First-principles data

We ran HISS on ScPt2In (Fm-3m) and found that its theoretical bandgap energy is 0.00 eV. When ordered TiSi₀.₅Ge₀.₅ (No. 38) is calculated with PET-OMAD-S (machine-learned potential), the E_form is -0.76 eV per atom. We ran TPSS on CMoNNb (No. 160) (under 10 GPa) and found that its volume per atom is 10.6 Å³ per atom. We ran r2SCAN meta-GGA on Ba2CdH6 (Fm-3m) (on the lattice of Ba2MgH6) and found that its mean nearest-neighbour distance is 2.179 Å and its ⟨d⟩ from the Cd site to its 6 NNs is 1.984 Å. We ran MACE-MPA-0 (machine-learned potential) on Ru₂V (No. 71) (under biaxial strain of +0.8% in the (100) plane) and found that its volume per atom is 13.9 Å³ per atom. We ran DFT (PBEsol) on C15 TaV₂ (under biaxial strain of +1.6% in the (111) plane) and found that its volume per atom is 14.8 Å³ per atom. In the lab, unstrained TaV2 (Fd-3m) shows a volume of 15.29 Å³/atom (diffraction). When 6H-SiC (P63mc) (-1% biaxial strain in the (10-10) plane) is calculated with LC-ωPBE, the theoretical bandgap energy is 7.78 eV. Experimentally, unstrained SiC (6H, P63mc) has a band gap of 2.9 eV (298 K). We ran DFT (PBEsol) on Y2S3 (P-3m1) (remark: without LO-TO splitting) and found that its highest Γ-point phonon frequency is 309 cm⁻¹. When VRh (Pmma) is calculated with DFT (PBEsol), the electronic DOS in a window of about ±0.2 eV centered on the Fermi energy is 1.382 states/eV per atom and the average Fermi velocity is 2.805 10⁵ m/s. When InN (F-43m) (+2.4% biaxial strain in the (001) plane) is calculated with HSE06 hybrid DFT, the theoretical lowest direct bandgap is 0.299 eV. Experimentally, unstrained InN (zincblende, F-43m) has a band gap of 0.61 eV (direct). We ran HSE03 on Al₃Cu₂Sc (No. 191) and found that its volume per atom is 15.8 Å³ per atom. When AlO₄V (No. 63) is calculated with GAM (remark: doubtful: it includes the strain energy of another functional's geometry), the E_form is -2.12 eV per atom. When Ag₂AuSc (No. 99) is calculated with HSE06 hybrid DFT, the volume per atom is 18.7 Å³ per atom. We ran r²SCAN+D3(BJ)-ATM on ZnTe (F-43m) and found that its volume per atom is 28.2 Å³ per atom. When ZnTe (F-43m) is measured, the volume is 28.08 Å³/atom (diffraction). We ran DFT (PBEsol) on Cl₄Cs₂FZn (No. 123) and found that its maximum zone-centre vibrational frequency of the computational cell is 242.7 cm⁻¹. We ran r2SCAN meta-GGA on GeSSeSn (No. 8) (remark: doubtful: it relaxed to a cell whose proportions differ from the given one's by over 8%; without LO-TO splitting) and found that its highest Γ-point phonon frequency is 292 cm⁻¹.